## trigonal ordered Al0.5Ga0.5Te0.5Se0.25S0.25 [No. 156]
r²SCAN+rVV10 results
effective mass of electrons: 0.38 mₑ

## hexagonal CSn [No. 186], neutral C vacancy (site 4 of 4), 48-atom cell
PBE+D3 results
remark: doubtful
cell spin magnetic moment: 0.213 μ_B
maximum local spin moment: 0.019 μ_B

## tetragonal BW2 [No. 140], neutral H interstitial, 24-atom cell, B-rich
r²SCAN+SOC results
remark: doubtful: it includes the strain energy of another functional's geometry
ΔEf: 0.9 eV

## orthorhombic Al4TaTi (010) [No. 38], 3.9 Å film
DFT (r2SCAN) results
work function Φ: 4.2 eV

## SnGeO4 [Cmmm], N substituting for O (next to 1 Ge and 2 Sn), 1 in 16
DFT (PBEsol) results
theoretical maximum bandgap in the neighbourhood of the Fermi energy: 0.544 eV
theoretical E_LUMO − E_HOMO: 0.544 eV

## rhombohedral AlLaSe3 [No. 161]
SevenNet-0 (machine-learned potential) results
atomic volume: 32 A^3/atom

## monoclinic Co3LiNa2O6 (100) [No. 12], 12.6 Å film
DFT (PBE) results
mean nearest-neighbor separation: 1.981 angstrom
slab thickness between the outermost nuclei: 10.95 angstrom
smallest interatomic separation: 1.844 angstrom

## rhombohedral AlGaMgO4 (11-20) [No. 160], 6.3 Å film
PET-OMAD-S (machine-learned potential) results
surface energy: 0.9 J m⁻²

## cubic Fe (001) [No. 225], 9.1 Å film
DFT (PBEsol) results
remark: doubtful
surface energy: 2.9 J m⁻²
expt.: Fe (phase not stated): mean surface energy = 1.95 J/m² (crystal-vapour)

## WMo [Cmmm], (100) surface, 4.7 Å film
PET-OMAD-S (machine-learned potential) results
surface energy: 3.9 J m⁻²

## rhombohedral ordered Al0.5Ga0.5P0.5As0.5 [No. 160]
PET-OMat-S (machine-learned potential) results
atomic volume: 22 A^3/atom

## hexagonal HgS [No. 186]
DFT (LDA) results
atomic volume: 25 A^3/atom
expt.: HgS (F-43m): volume = 25.05 Å³/atom (diffraction)

## rhombohedral BiNaTe2 (11-20) [No. 160], 5.2 Å film
DFT (PBEsol) results
mean nearest-neighbor separation: 2.878 angstrom
slab thickness between the outermost nuclei: 3.708 angstrom
smallest interatomic separation: 2.774 angstrom

## AlCu3, (111) slab, about 8 Å thick, with Fe for the outermost Al
DFT (PBE) results
mean nearest-neighbor separation: 2.572 angstrom
vertical height h between the lowest and highest atoms: 6.310 angstrom
nearest-neighbor distance between a substituted site and the rest of the film: 2.579 angstrom

## InAlO3 [Cm]
MACE-MPA-0+D3(BJ) (machine-learned potential) results
bulk modulus: 117 GPa

## TaWMo5P7 [P3m1], neutral Mo vacancy (site 3 of 5), 42-atom cell
DFT (PBE) results
mean density of states in a window of roughly ±0.4 eV centred on EF: 0.414 states/eV per atom

## trigonal MgN2Si (11-20) [No. 156], 4.7 Å film
HSE06@PBE results
theoretical minimum direct band gap: 2.794 eV
expt.: MgN2Si (Pna21): smallest direct gap = 6.35 eV (film, optical transmittance)

## monoclinic ordered Ga0.6Al0.4P0.8As0.2 (010) [No. 8], 3.9 Å film
DFT (r2SCAN) results
ionization energy: 5.9 eV

## Nb3Mo3Al2C4 [P-3m1], Ti substituting for Mo (6-fold site), 16.7% Ti
PBE+D2 results
mean density of states in a window of roughly ±0.4 eV centred on EF: 0.440 states/eV per atom

## Ge2BiSbTe5 [R3m], Hf substituting for Bi, 1 in 4
r²SCAN+rVV10 results
unit cell dimension a: 4.227 angstrom
cell length c: 53.92 angstrom
mean dopant-site bond length (CN = 6): 2.915 angstrom
ΔV/V (per-atom volumes): -0.573 %

## epsilon-NTa (10-10) [No. 189], 6.0 Å film
DFT (PBE) results
work function Φ: 3.7 eV
expt.: NTa (phase not stated): work function = 4.3 eV (film, approximate, gate metal)

## cubic O4SiTi [No. 216], neutral Ti vacancy, 24-atom cell
DFT (PBEsol) results
cell spin magnetic moment: 4 μ_B
maximum local spin moment: 0.620 μ_B

## SnSSe [P3m1]
PBE+D3(BJ) results
formation energy from the elements: -0.5 eV atom⁻¹

## triclinic ordered In0.5Ga0.5P0.5As0.5 [No. 1]
DFT (PBEsol) results
unit cell dimension a: 4.060 angstrom
unit cell dimension b: 6.725 angstrom
cell length c: 10.74 angstrom

## orthorhombic In3P2Sb (010) [No. 44], 6.4 Å film
hybrid DFT (HSE06) results
theoretical minimum direct band gap: 1.230 eV

## monoclinic ordered Ge1.5Si1.5N4 [No. 6], C substitutional on N (site 7 of 8), 1 in 16
PBE+D3 results
theoretical maximum bandgap in the neighbourhood of the Fermi energy: 2.164 eV
theoretical E_LUMO − E_HOMO: 0.634 eV

## orthorhombic ordered Hf0.5Zr0.5Si0.5Ge0.5 [No. 31]
SevenNet-l3i5 (machine-learned potential) results
atomic volume: 18 A^3/atom

## HfSnPtSe6 [P3m1], Bi substituting for Sn, 1 in 4
MACE-MPA-0+D3(BJ) (machine-learned potential) results
substitution energy E_sub: 0.8 eV

## monoclinic Al4As3In2P3 [No. 8]
PET-OMat-S (machine-learned potential) results
formation energy from the elements: -0.4 eV atom⁻¹

## In5NP2As2 [R3m], (11-20) surface, 8.3 Å film
PET-OMat-S (machine-learned potential) results
surface energy: 0.4 J m⁻²

## rhombohedral Bi2GeSe4 [No. 160], Sb substitutional on Ge, 1 in 4
DFT (LDA) results
theoretical maximum bandgap in the neighbourhood of the Fermi energy: 0.258 eV
theoretical E_LUMO − E_HOMO: 0.000 eV

## Ga4Sb3P [P-43m], Cd substituting for Ga, 1 in 16
DFT (r2SCAN) results
mean density of states in a window of roughly ±0.4 eV centred on EF: 0.187 states/eV per atom